Simulation summary

1. monoclinic platinum palladium nickel silicide PtPdNi2Si4 [Pm, No. 6]: GGA-PBEsol (remark: doubtful: it includes the strain energy of another functional's geometry) formation energy -0.61 eV per atom
2. β-tridymite SiO2 [P6_3/mmc, No. 194], under biaxial strain of +2% in the (0001) plane, other dimensions fixed: CHGNet 0.3.0 (machine-learned potential) strain energy 13.33 meV/atom, mean biaxial stress (tension positive) 6.034 GPa
3. tetragonal Fe-Pt-Mn compound Fe3Pt2Mn [P4/mmm, No. 123]: GGA-PBEsol maximum spin magnetic moment on a single atom 2.995 μ_B
4. tetragonal tin tungsten oxide SnWO5 [I4mm, No. 107]: GLLB-SC calculated VBM–CBM gap 4.31 eV
5. MgF2 [P63/mmc]: PBEsol+D3(BJ) volume 12.8 Å³ per atom; vs lab value: MgF2 (P42/mnm): volume = 10.87 Å³/atom (diffraction)
6. tetragonal Cd4CBr4 [I4/mmm, No. 139]: r2SCAN meta-GGA calculated VBM–CBM gap 0.25 eV
7. 4H-Ge [P63/mmc], +2% biaxial strain in the (0001) plane: Tersoff (force field) volume 23.4 Å³ per atom; vs lab value: unstrained Ge (Fd-3m): volume = 22.64 Å³/atom (298 K, diffraction)
8. rhombohedral InScGaAlO6 [R3, No. 146]: SCAN (remark: doubtful) directional harmonic mean hole mass ⟨1/mh*⟩⁻¹ 2.140 mₑ